Computed values

Formula, Space group, System, Method, Result, experiment
zinc-blende BeSe, F-43m, +1.5% uniaxial strain along [111], r2SCAN, "energy relative to the unstrained cell 1.869 meV/atom; uniaxial stress, positive in tension 2.379 GPa", -
3R-CaSi2, -, P = 2 GPa, PBE, volume 22 Å³/atom, CaSi2 (P-3m1) at ambient pressure: volume = 22.25 Å³/atom (diffraction)